Cd3Pb2Se5 (space group Imm2) was studied in HSE06 hybrid DFT, where its ρ equals 5.806 g/cm3, its ⟨dNN⟩ equals 2.714 angstrom, its lattice constant a equals 4.435 angstrom, its unit-cell edge length b equals 22.62 angstrom, its unit-cell parameter c equals 6.537 angstrom and its ⟨d⟩ from the Pb site to its 4 NNs equals 2.960 angstrom.
As measured, unstrained Se (P3221) has a smallest direct gap of 1.95 eV (at an unstated temperature). Within HSE06+D3(BJ), selenium (space group C2/c) (+1% (001) biaxial strain, out-of-plane dimension fixed) is found to have a calculated Eg^dir of 1.857 eV.
Within r2SCAN meta-GGA, NbNO5 (space group P4/nmm) is found to have an enthalpy of formation of -1.22 eV atom⁻¹.
ordered In0.5Ga0.5S0.5Se0.5 (space group Pmn2_1) (+2% (001) biaxial strain, out-of-plane dimension fixed) was studied in GW (G0W0 from PBEsol), where its calculated Eg^dir equals 2.193 eV.
ordered Cd0.6Zn0.4S0.6Te0.4 (space group I-4m2) was studied in DFT (PBEsol), where its ΘD (elastic) equals 217.8 K.
Within DFT (PBEsol), ordered ZnGeSb1.5P0.5 (space group C2) is found to have a volume of 25.7 A^3/atom.
Within r2SCAN+D3(BJ), C6Cl4O2 (space group P2_1/c) (1.5 GPa) is found to have a hole conductivity effective mass (directional harmonic mean) of 2.014 mₑ.
ordered Cs0.5Rb0.5F2 (space group P4/mmm) was studied in PET-MAD-S 1.6 (machine-learned potential), where its energy per atom referenced to the Cmmm atomic arrangement equals 1.200 meV per atom.
When WS2 (P-6m2) is measured, the optical gap is 2.0 eV (film, 1 layer, photoluminescence). Within HSEsol, tungsten disulfide (space group P-6m2) (3 GPa) is found to have a calculated energy band gap of 1.70 eV.
Within MS1, Nb3Co2RuSi3 (space group P3m1) is found to have a D(E) averaged from about 0.2 eV below to about 0.2 eV above EF of 0.661 states/eV per atom.
MgCd3SSe3 (space group P3m1) (-1.5% biaxial strain in the (0001) plane) was studied in SevenNet-0 (machine-learned potential), where its strain energy equals 3.171 meV per atom and its average in-plane stress (tensile positive) equals -1.209 GPa.
Cs2Cu2ZrTe4 (space group C222) was studied in MS1, where its me* equals 0.59 mₑ.
Ti4MoSi3 (space group Cmmm) (2 GPa) was studied in PET-OMAD-S (machine-learned potential), where its volume equals 14.3 A^3/atom.
Within PET-OMat-S (machine-learned potential), SrMgZnSi2 (space group P4_2/mmc) is found to have a lowest zone-centre optic mode frequency (negative when imaginary) of 72.19 cm⁻¹.
Within MS2, HfTi2O6 (space group C2/m) is found to have a calculated Eg^dir of 3.577 eV.
Nb2Co3Mo (space group R-3m) was studied in SevenNet-0 (machine-learned potential), where its volume equals 13.9 A^3/atom.
Within DFT-LDA, UPt2Sn (space group P6_3/mmc) (+2.4% (0001) biaxial strain, out-of-plane dimension fixed) is found to have a net spin moment of 0.31 μ_B/atom.
As measured, unstrained Cu2GeS3 (Cc) has a band gap of 1.59 eV (exciton photoluminescence). monoclinic copper germanium sulfide ((100) biaxial strain, ε = -1%) was studied in r2SCAN meta-GGA, where its calculated energy band gap equals 0.51 eV.
Within DFT (PBEsol), SrPtO3 (space group Cmcm) is found to have an enthalpy of formation of -1.64 eV atom⁻¹.
Within DFT (PBEsol), RuIrNi3Al5 (space group P-1) (P-1 order with 67% unlike pairs) is found to have a polycrystalline longitudinal sound velocity of 5.939 km s⁻¹, a S-wave velocity of the polycrystalline material of 3.129 km s⁻¹ and a ΘD (elastic) of 438.3 K.
Within rev-vdW-DF2, GeI3 (space group R-3) is found to have a hole conductivity effective mass (directional harmonic mean) of 1.166 mₑ.
Within PET-OMat-S (machine-learned potential), ordered Hf2.5Ti0.5C2N (space group C2/m) is found to have a B0 of 243 GPa.
Measurements on SbCl5 (P63/mmc) at ambient pressure find a volume of 31.50 Å³/atom (diffraction). Within PET-OMAD-S+D3(BJ) (machine-learned potential), antimony pentachloride (space group P6_3/mmc) (0.5 GPa) is found to have a volume of 27.8 A^3/atom.
ordered TiMoSe1.5Te2.5 (space group Cm) (8 GPa) was studied in rev-vdW-DF2, where its volume equals 21.0 A^3/atom.